Calculated properties

Crystal, Symmetry, System, Functional, Remark, Result, experimental value
YZrPt2, Amm2, -, DFT (PBEsol), -, volume per atom 20 Å³ per atom, -
ordered MoSe1.25S0.75, P1, "Se_S× (site 1 of 3), 24-atom supercell", HSE06@PBE, -, computed max. energy gap near EF 1.315 eV; computed energy gap between occupied and unoccupied states 1.315 eV, -
YAlO3 (yttrium monoaluminate), R-3c, -, DFT (PBE), -, ΔEf -3.3 eV per atom, "YAlO3 (perovskite, Pnma): formation enthalpy = -1813.4 kJ/mol (298 K)"
ordered Sn0.25Ge0.75, R3m, -, PET-MAD-S 1.6 (machine-learned potential), -, volume per atom 26 Å³ per atom, -
BaSi6N8O, Cm, "Ga_Si (next to 3 N and 1 O), 1 of 12 replaced", DFT (r2SCAN), -, unit-cell parameter a 10.86 Å; cell parameter along the b axis 8.210 Å; unit-cell edge length c 4.896 Å; avg. dopant–NN distance (4 neighbors) 1.855 Å; relative change in mean atomic volume 2.135 %, -
PbSbO2Cl, Cmcm, "Ga substituting for Pb, 1 in 6", DFT (PBE), -, unit-cell parameter a 5.624 Å; cell parameter along the b axis 12.61 Å; unit-cell edge length c 5.491 Å; avg. dopant–NN distance (4 neighbors) 2.114 Å; relative change in mean atomic volume -1.211 %, -
ordered Mg0.75Zn0.25O, R-3m, -, DFT (PBE), -, unit-cell parameter a 3.022 Å; unit-cell edge length c 29.55 Å; D_calc 4.313 g/cc; average nearest-neighbor distance 2.127 Å; minimum atomic pair distance r_min 2.114 Å, -
purple plague (Al2Au), Fm-3m, "(111) surface, 6.9 Å film", DFT (LDA), -, work function Φ 4.6 eV, -
CaCd2As2, P-3m1, "V_Ca×, 30-atom supercell", DFT (PBE), -, mean outward relaxation of the nearest neighbours around the defect 0.023 Å; maximum displacement of a host atom from its unrelaxed position 0.105 Å, -
ordered Sn0.5Ge0.25Si0.25O2, C2/m, "V_O× (next to 1 Ge, 1 Si and 1 Sn), 36-atom supercell, elemental reference states", DFT (PBE), -, E_f 3.6 eV, -
pyrite-type platinum diantimonide, Pa-3, "Cu_Pt, 1 of 8 replaced", DFT (r2SCAN), -, density of states N(E) averaged over approximately EF ± 0.4 eV 0.230 states/eV per atom, -
KFeSe2, C2/c, "Mg_Fe, 1 of 8 replaced", DFT (PBEsol), -, net magnetic moment of the simulation cell (spin only) 4.084 μ_B; largest local magnetic moment (spin contribution) 2.872 μ_B, -
GaNb4Se8(001) surface, F-43m, film thickness 15.5 Å, DFT (PBEsol), -, work function Φ 4.9 eV, -
ordered Si0.5Ge0.5O2(110) surface, C222_1, film thickness 5.0 Å, DFT (PBEsol), "doubtful: the cells may differ in a second way, such as a distortion that only some of them made, so their differences needn't come from the stated change", surface energy per unit area 0.6 J m⁻², -
titanium(IV) oxide(B), C2/m, "(100)-oriented surface, film thickness 5.9 Å", DFT (PBE), -, surface energy per unit area 0.4 J m⁻², "TiO2 (rutile, P42/mnm): mean surface energy = 2.2 J/m² (surface enthalpy)"
oldhamite (calcium monosulfide), -, "(001)-oriented surface, film thickness 8.5 Å", DFT (PBE), doubtful: it includes the strain energy of another functional's geometry, surface energy per unit area 0.4 J m⁻², -
AuCu2Sn(001) surface, Cmcm, film thickness 6.6 Å, PET-OMAD-S (machine-learned potential), -, surface energy per unit area 0.9 J m⁻², -
α-titanium, P6_3/mmc, -, DFT (PBEsol), -, volume per atom 17 Å³ per atom, volume = 17.66 Å³/atom (diffraction)
TiVO4, I-4m2, "(100) surface, 3.8 Å film", DFT (LDA), doubtful: it includes the strain energy of another functional's geometry, surface energy per unit area 0.7 J m⁻², -
ordered Mg0.75Hg0.25S0.25Te0.75(11-20) surface, P3m1, film thickness 8.9 Å, HSE06@PBE, -, computed min. direct gap 2.435 eV, -
Hg2Al3InSe8, C2, -, PW91, -, ΔEf -0.7 eV per atom, -
Zn6TeS2Se3, C2, -, Stillinger-Weber (force field), -, GH 33.20 GPa; aggregate Young's modulus Y (VRH) 87.07 GPa; maximum zone-centre vibrational frequency of the computational cell 430.0 cm^-1; mixing energy relative to Zn2SSe and Zn2TeSe in the P-4m2 structure 8.600 meV/atom; Poisson's ratio νH in the Hill approximation 0.311; longitudinal acoustic velocity (polycrystalline average) 4.935 km/s, -
HfNbS4, P2/m, "2D sheet, thickness of 3 layers", PBE+D3(BJ), -, cleaving energy 0.5 J m⁻², -
Pb3C2Ge, P3m1, -, DFT (PBEsol), -, ΔEf 1.2 eV per atom, -